* R-Nb2O5, -1.5% biaxial strain in the (100) plane: HSE06 lattice constant a 12.99 Å, lattice constant b 3.760 Å, lattice constant c 3.918 Å, density 4.614 g/cm³, mean distance to the nearest neighbour 1.842 Å, shortest distance from O to its first shell of neighbours 1.766 Å [experiment: unstrained Nb2O5 (phase not stated): density 4.47 g/cm³]
* SrCaF4 [#123]: HSE06 lattice constant a 3.982 Å, lattice constant c 17.00 Å, density 3.765 g/cm³, mean distance to the nearest neighbour 2.435 Å, shortest distance from Sr to its first shell of neighbours 2.482 Å, longest distance from Sr to its first shell of neighbours 2.485 Å
* Y2Sc2O [P4/mmm], at 8 GPa: PBEsol lattice constant a 4.761 Å, lattice constant c 4.190 Å, density 4.961 g/cm³, mean distance to the nearest neighbour 2.424 Å
* Ta4Pd3Au [#6], +1% biaxial strain in the (100) plane: r²SCAN lattice constant a 5.282 Å, lattice constant b 4.647 Å, lattice constant c 5.526 Å, density 15.19 g/cm³, mean distance to the nearest neighbour 2.674 Å, shortest distance from Au to its first shell of neighbours 2.700 Å
* Sr4CrFeO6 [C2/m], -1.6% uniaxial strain along [001]: r²SCAN lattice constant a 5.296 Å, lattice constant b 13.03 Å, lattice constant c 5.181 Å, density 5.176 g/cm³, mean distance to the nearest neighbour 2.165 Å, shortest distance from Sr to its first shell of neighbours 2.517 Å
* LiF2H [#166]: PBEsol lattice constant a 2.986 Å, lattice constant c 13.16 Å, density 2.253 g/cm³, mean distance to the nearest neighbour 1.362 Å, shortest distance from F to its first shell of neighbours 1.143 Å, longest distance from F to its first shell of neighbours 1.143 Å [experiment: a = 3.003, c = 13.186 Å (CsCl2I type), density 2.22 g/cm³]
* EuAgTeF [P4/nmm], -1.5% uniaxial strain along [110]: PBEsol lattice constant a 4.190 Å, lattice constant c 9.548 Å, density 8.054 g/cm³, mean distance to the nearest neighbour 2.681 Å, shortest distance from Te to its first shell of neighbours 2.860 Å, longest distance from Te to its first shell of neighbours 2.860 Å
* NaCu3Te2 [#166]: r²SCAN (remark: doubtful: this method may have relaxed the cell to another structure than the given one) lattice constant a 4.247 Å, lattice constant c 23.73 Å, density 6.301 g/cm³, mean distance to the nearest neighbour 2.704 Å
* PtPdV6Si4 [#6], -1% uniaxial strain along [010]: r²SCAN lattice constant a 5.292 Å, lattice constant b 3.995 Å, lattice constant c 7.613 Å, density 7.446 g/cm³, mean distance to the nearest neighbour 2.465 Å, shortest distance from Pd to its first shell of neighbours 2.495 Å
* Co3NiCu2 [#99], -0.5% biaxial strain in the (001) plane: PBEsol lattice constant a 2.446 Å, lattice constant c 10.69 Å, density 9.412 g/cm³, mean distance to the nearest neighbour 2.430 Å, shortest distance from Cu to its first shell of neighbours 2.446 Å, longest distance from Cu to its first shell of neighbours 2.539 Å
* Hg2PbBi5 [#8], +2.4% biaxial strain in the (010) plane: PBEsol lattice constant a 9.945 Å, lattice constant b 8.596 Å, lattice constant c 7.072 Å, density 11.59 g/cm³, mean distance to the nearest neighbour 3.125 Å, shortest distance from Hg to its first shell of neighbours 3.053 Å
* YPdTl [#189]: r²SCAN lattice constant a 7.735 Å, lattice constant c 3.862 Å, density 9.950 g/cm³, mean distance to the nearest neighbour 2.905 Å [experiment: a = 7.748, c = 3.751 Å (Fe2P type)]
* Ti3TaAl2C2 [#156]: r²SCAN lattice constant a 3.055 Å, lattice constant c 13.80 Å, density 5.991 g/cm³, mean distance to the nearest neighbour 2.306 Å, shortest distance from Ti to its first shell of neighbours 2.102 Å, longest distance from Ti to its first shell of neighbours 2.113 Å
* La3RhIn3Sn2 [P-62m]: r²SCAN lattice constant a 7.766 Å, lattice constant c 4.628 Å, density 7.567 g/cm³, mean distance to the nearest neighbour 2.989 Å
* Sc2GaSb [#63], -3.6% uniaxial strain along [001]: r²SCAN lattice constant a 4.225 Å, lattice constant b 21.93 Å, lattice constant c 3.879 Å, density 5.200 g/cm³, mean distance to the nearest neighbour 2.788 Å, longest distance from Sc to its first shell of neighbours 3.221 Å
* MgSn3PbSe5 [#8]: HSE06 lattice constant a 13.98 Å, lattice constant b 4.204 Å, lattice constant c 10.42 Å, density 6.129 g/cm³, mean distance to the nearest neighbour 2.835 Å, β of the conventional cell 119.6 °
* Ba6Au3Sb2As [#12], Immm order: HSE06 lattice constant a 10.02 Å, lattice constant b 17.34 Å, lattice constant c 5.776 Å, density 7.023 g/cm³, mean distance to the nearest neighbour 3.489 Å
* TiW3 [#71]: r²SCAN lattice constant a 3.160 Å, lattice constant b 4.460 Å, lattice constant c 9.028 Å, density 15.64 g/cm³, mean distance to the nearest neighbour 2.715 Å
* C20H12As4S4 [#15]: r²SCAN+D3(BJ) (remark: doubtful: two programs disagree under rVV10) lattice constant a 11.75 Å
* ZrPtSSe3 [Pm]: HSE06+D3 lattice constant a 6.043 Å, lattice constant b 3.687 Å, lattice constant c 6.078 Å, density 6.809 g/cm³, mean distance to the nearest neighbour 2.484 Å, β of the conventional cell 90.42 °
* WAg2Ni2 [#12], -3% biaxial strain in the (001) plane: r²SCAN lattice constant a 8.457 Å, lattice constant c 6.874 Å, density 11.96 g/cm³, mean distance to the nearest neighbour 2.506 Å, shortest distance from W to its first shell of neighbours 2.460 Å
* InAlTe2 [#140], started as I4/mcm: PBEsol lattice constant a 8.322 Å, lattice constant c 6.678 Å, density 5.701 g/cm³, mean distance to the nearest neighbour 2.822 Å, shortest distance from In to another atom 3.339 Å
* GeIn4STe6 [P-3m1]: r²SCAN+rVV10 lattice constant a 4.186 Å, lattice constant c 23.31 Å, density 6.242 g/cm³, mean distance to the nearest neighbour 2.881 Å, shortest distance from Ge to its first shell of neighbours 2.945 Å, longest distance from Ge to its first shell of neighbours 2.945 Å
* TiAl5TaMn2 [#8]: r²SCAN lattice constant a 9.652 Å, lattice constant b 3.072 Å, lattice constant c 9.231 Å, density 6.089 g/cm³, mean distance to the nearest neighbour 2.532 Å, β of the conventional cell 109.3 °
* C3H6N8O6 [#2]: r²SCAN+D3(BJ) lattice constant a 6.269 Å, lattice constant c 10.28 Å, density 1.848 g/cm³, mean distance to the nearest neighbour 1.162 Å, shortest distance from C to its first shell of neighbours 1.078 Å, longest distance from C to its first shell of neighbours 1.420 Å [experiment: a = 6.401, b = 7.644, c = 10.107 Å (single crystal, 298 K, single-crystal X-ray diffraction, on the paper's own axes)]
* Cu3AuAg2Zn8 [#6]: r²SCAN (remark: doubtful: the cell's symmetry or starting geometry may have kept it from a lower structure) lattice constant a 7.101 Å, lattice constant b 4.227 Å, lattice constant c 7.412 Å, density 8.957 g/cm³, mean distance to the nearest neighbour 2.481 Å, shortest distance from Zn to its first shell of neighbours 2.428 Å
* K2InBiI6 [#146]: PBEsol lattice constant a 8.478 Å, lattice constant c 21.77 Å, density 4.277 g/cm³, mean distance to the nearest neighbour 3.186 Å
* Ba5Ga5Sn [#187], +1.2% biaxial strain in the (0001) plane: r²SCAN lattice constant a 6.141 Å, lattice constant c 10.75 Å, density 5.459 g/cm³, mean distance to the nearest neighbour 3.139 Å, shortest distance from Ba to its first shell of neighbours 3.526 Å, longest distance from Ba to its first shell of neighbours 4.406 Å [experiment: unstrained Ba5Ga5Sn (P-6m2): a = 5.995, c = 10.86 Å (diffraction)]
* BaSrNb4O12 [#10], -1.2% biaxial strain in the (100) plane: r²SCAN lattice constant a 6.114 Å, lattice constant b 3.827 Å, lattice constant c 10.37 Å, density 5.396 g/cm³, mean distance to the nearest neighbour 1.980 Å, shortest distance from Nb to its first shell of neighbours 1.864 Å
* Ti2Ta3V3 [#71], at 10 GPa: r²SCAN lattice constant a 3.123 Å, lattice constant b 4.359 Å, lattice constant c 17.92 Å, density 10.77 g/cm³, mean distance to the nearest neighbour 2.656 Å, shortest distance from V to its first shell of neighbours 2.638 Å
* HgZnTe2 [#156]: PBEsol lattice constant a 4.435 Å, lattice constant c 7.325 Å, density 6.937 g/cm³, mean distance to the nearest neighbour 2.685 Å
* SrRuO3 [#74], +1% biaxial strain in the (010) plane: r²SCAN lattice constant a 5.590 Å, lattice constant b 7.777 Å, lattice constant c 5.686 Å, density 6.360 g/cm³, mean distance to the nearest neighbour 2.095 Å, shortest distance from Ru to its first shell of neighbours 1.977 Å [experiment: unstrained SrRuO3 (orthorhombic perovskite, Pnma): density 6518 kg/m³]